Calculated properties

GGA-PBEsol gives LiLa2RuO6 (space group C2/m) (-1.2% equibiaxial strain in (001)) a volume per atom of 11.7 Å³ per atom. Experimentally, unstrained LiLa2RuO6 (P21/c) has a volume of 12.20 Å³/atom (diffraction).

WC gives InNbO4 (space group P2/c) a computed minimum direct band gap of 3.408 eV.

r2SCAN+rVV10 predicts that manganese tetraboride (space group Immm) (parallel magnetic moments) has a volume per atom of 7.3 Å³ per atom. In experiments on MnB4 (C2/m), the volume is 7.33 Å³/atom (diffraction).

PET-MAD-S 1.6 (machine-learned potential) gives Ba2SrAg3In9 (space group Fmm2) (remark: without LO-TO splitting) a top zone-centre optical mode of 171 cm⁻¹.

r²SCAN predicts that Zr5Al2Si3 (space group R-3m) has a volume per atom of 20.9 Å³ per atom.

r²SCAN predicts that Li2PtAl (space group F-43m) has a volume per atom of 13.7 Å³ per atom. In experiments on it, the volume is 13.47 Å³/atom (diffraction).

rev-vdW-DF2 predicts that Mo3S2Te4 (space group P3m1) (external pressure of 4.5 GPa) has a volume per atom of 21.5 Å³ per atom.

r²SCAN predicts that Gd2NBi (space group P4/nmm) has a density of states N(E) averaged over approximately E_F ± 0.2 eV of 0.067 states/eV per atom, a spin polarization P close to the Fermi level of 92.51 % and a maximum atom-resolved spin moment of 6.802 Bohr magnetons.

LDA (VWN) gives Hf4BC3 (space group Pm-3m) a computed band gap of 0.00 eV.

GGA-PBEsol predicts that BaCuSb (space group P6_3/mmc) (+1.5% biaxial strain in (10-10), no Poisson relaxation) has a ⟨d_NN⟩ of 2.933 Å, a minimum first-shell distance around Sb of 2.632 Å and a maximum distance from Sb to its first-shell neighbors of 2.650 Å.

r²SCAN gives MgZnV2O6 (space group Amm2) (parallel magnetic moments) a net spin moment of 0.20 μB per atom.

HSE predicts that CuNbO3 (space group P21/c) (+1.6% biaxial strain in the (100) plane) has an energy at which optical absorption first reaches 10 per micrometre of 2.258 eV, an optical reflectance for 589 nm light of 29.53 %, a RI at 589 nm of 3.369, an absorption index k at 589 nm of 0.184, a RI at 193 nm of 2.602 and an absorption index k at 193 nm of 1.176.

MACE-MPA-0 (machine-learned potential) gives MoPt2Co (space group Cmcm) an E_form of -0.22 eV/atom.

GGA-PBEsol predicts that Sc4TaCd5 (space group P4/mmm) has a bulk modulus B_0 of 85 GPa.

BEEF-vdW predicts that Y4AuAsSe2 (space group P2/m) has a density of states N(E) averaged over approximately E_F ± 0.4 eV of 0.562 states/eV per atom.

optB88-vdW predicts that rhombohedral LaFeO3 (space group R-3c) has a net spin moment of 0.65 μB per atom. Experiment gives LaFeO3 (orthorhombic perovskite, Pnma) a saturation moment per atom of 0.0088 μB (single crystal, in a saturating field, weak ferromagnetic moment of canted antiferromagnet, bulk).

PET-OMat-S (machine-learned potential) gives MgZrCoIn (space group P42/mmc) a volume per atom of 18.3 Å³ per atom.

PBEsol0+SOC predicts that ScAsO3 (space group R3m) has a softest optical mode frequency at q = 0 (negative if unstable) of 182.7 cm⁻¹.

optPBE-vdW gives NbSn (space group P2_13) an E_form of -0.04 eV/atom.

WC gives WAs (space group I4_1md) a computed band gap of 0.00 eV.

SevenNet-l3i5 (machine-learned potential) predicts that Rb2TlRuF6 (space group Fm-3m) has a volume per atom of 20.2 Å³ per atom.

HSE predicts that NiPtPdCu (space group F-43m) has a density of states N(E) averaged over approximately E_F ± 0.2 eV of 0.621 states/eV per atom, a spin polarization P close to the Fermi level of -76.01 % and a maximum atom-resolved spin moment of 1.331 Bohr magnetons.

GW (G₀W₀@HSE06) predicts that BaCu2TiS4 (space group I222) (external pressure of 3 GPa) has a computed minimum direct band gap of 1.634 eV.

HSE gives NiWSb2 (space group P63/mmc) (remark: without LO-TO splitting) a top zone-centre optical mode of 230 cm⁻¹.